Calculations on P substituting for C in Hf2CN (R-3m) (12.5% P) with DFT (PBEsol) yield a cell parameter a of 3.253 Å, a c lattice constant of 15.91 Å, an avg. dopant–NN distance (6 neighbors) of 2.415 Å and a relative change in mean atomic volume of 2.602 %.
Calculations on a rock-salt sodium chloride(1 1 0) slab (#225) (t_film = 16.1 Å) with MS2 (remark: doubtful: it includes the strain energy of another functional's geometry) yield a surface energy σ of 0.35 J/m². Experiment gives NaCl (Fm-3m) a surface energy of 0.3 J/m² (single crystal).
With DFT (PBE), we obtain for the (10-10) surface of Hf2ZrCN2 (P-3m1) (5.6 Å film) a workfunction of 3.78 eV.
Calculations on a slab model of the (010) surface of ordered In0.5Al0.5N (approximately 12 Å thick, indexed in the ordered unit cell, with Sc on the outermost In sites) with DFT (PBEsol) yield an electron affinity of 2.32 eV.
With DFT (PBE), we obtain for monoclinic ordered Hf0.5Zr0.5SeTe (#12) (remark: doubtful: it includes the strain energy of another functional's geometry) a ΔEf of -1.09 eV/atom.
With DFT (PBEsol), we obtain for a neutral P vacancy (site 2 of 5) in GaAl4P5 (Cm) (30-atom cell, from the pure elements) an E_f of 4.01 eV.
Calculations on a L11 CoPt(10-10) slab (#166) (t_film = 4.7 Å) with DFT (PBE) yield a D(E) averaged from about 0.2 eV below to about 0.2 eV above EF of 1.280 states/eV per atom, a spin polarisation in the vicinity of the Fermi level of -69.62 % and a largest atomic spin magnetic moment of 2.010 Bohr magnetons.
With DFT (r2SCAN), we obtain for a hexagonal Nb4C2PS(11-20) slab (#187) (t_film = 8.3 Å) a computed band-gap energy of 0.00 eV.
Calculations on monoclinic Ag2CuSn (#6) with DFT (r2SCAN) yield a computed band-gap energy of 0.00 eV.
Calculations on tetragonal CaAgNiP2 (#119) with DFT (PBEsol) yield a cell parameter a of 4.034 Å, a c lattice constant of 9.801 Å, a volumetric mass density of 5.593 g cm⁻³, a mean NN distance of 2.468 Å and a closest atom–atom distance of 2.219 Å.
Calculations on orthorhombic niobium diboride (#65) with DFT (PBEsol) yield a cell parameter a of 3.095 Å, a lattice parameter b of 5.357 Å, a c lattice constant of 3.284 Å, a volumetric mass density of 6.986 g cm⁻³, a mean NN distance of 1.999 Å and a mean interatomic distance between niobium and its 12 nearest neighbouring atoms of 2.426 Å. As measured, NbB2 (hexagonal, P6/mmm) has a density of 6.97 g/cm³.
Calculations on a rhombohedral ordered Sn0.2Ge0.8Se0.2Te0.8(11-20) slab (#160) (t_film = 4.2 Å) with HSE03 yield a VBM depth below vacuum of 5.06 eV.
Calculations on a 2D slab of GeSi3H (Cl substituted for the outermost H atoms) with HSE06@PBE yield an electron affinity of 4.95 eV.
With hybrid DFT (HSE06), we obtain for a nitrogen atom occupying an oxygen lattice site (N_O) (site 5 of 5) in monoclinic NbVO5 (#9) (with 10% nitrogen) (remark: doubtful) a computed largest eigenvalue gap in the neighborhood of the Fermi level of 1.442 eV.
With PBE+D3(BJ), we obtain for rhombohedral Zn2PBr (#160) a volume per atom of 23.3 Å^3/atom.
Calculations on neutral copper at an interstitial site (Cu_i) in orthorhombic TaNbO5 (#25) (28 atoms per supercell, pure elements as reference) with PET-OMat-S (machine-learned potential) yield an E_f of 1.47 eV.
Calculations on a hafnium atom occupying a titanium lattice site (Hf_Ti) (site 1 of 2) in orthorhombic ordered Ba0.5Sr0.5TiO3 (#25) (1-in-8 replacement) with hybrid DFT (HSE06) yield a computed largest eigenvalue gap in the neighborhood of the Fermi level of 3.630 eV and a computed energy separation between the highest filled and lowest empty states of 3.630 eV. As measured, Ba0.5Sr0.5TiO3 (alloy, Pm-3m) has a band gap of 3.46 eV (film, optical absorption edge).
Calculations on Co2PtNiAl4 (P4/mmm) with DFT (PBEsol) yield a minimum optical phonon frequency ω_min at the Γ point (imaginary modes negative) of 71.89 cm⁻¹.
Calculations on Sb substituting for Se in GeSSe (Cc) (12.5% Sb) with DFT (PBEsol) yield a cell parameter a of 7.894 Å, a lattice parameter b of 7.911 Å, a c lattice constant of 6.081 Å, an avg. dopant–NN distance (2 neighbors) of 2.652 Å and a relative change in mean atomic volume of -0.589 %.
Calculations on a copper atom occupying a palladium lattice site (Cu_Pd) (next to 3 Ni and 9 Pd) in trigonal NiPd (#164) (with 16.7% copper) with DFT (PBEsol) yield a D(E) averaged from about 0.4 eV below to about 0.4 eV above EF of 1.440 states/eV per atom, a spin polarisation in the vicinity of the Fermi level of -49.93 %, a total spin moment per cell of 4.913 Bohr magnetons and a largest atomic spin magnetic moment of 0.811 Bohr magnetons.
With PBE+D3(BJ), we obtain for a monoclinic ordered LiGa0.5Al0.5O2(0 1 0) slab (#12) (t_film = 7.1 Å) an electron affinity of 3.10 eV.
With r2SCAN+SOC, we obtain for monoclinic Ti4HfRuC2N4 (#5) (remark: doubtful: it includes the strain energy of another functional's geometry) a ΔEf of -1.29 eV/atom.
Calculations on Cs2SnBr3I3 (Fmm2) with PET-OMAD-S (machine-learned potential) yield a volume per atom of 39.3 Å^3/atom.
With DFT (LDA), we obtain for the (010) surface of Nb2AsP (Imm2) (6.8 Å film) (remark: doubtful: it includes the strain energy of another functional's geometry) a surface energy σ of 2.81 J/m².